NH4B6PO10(OH)4·H2O (P-1): calculated and measured properties

Volume. Experiment gives 9.69 Å³/atom (295 K, diffraction). Calculations give 9.09 Å³/atom with r²SCAN+rVV10.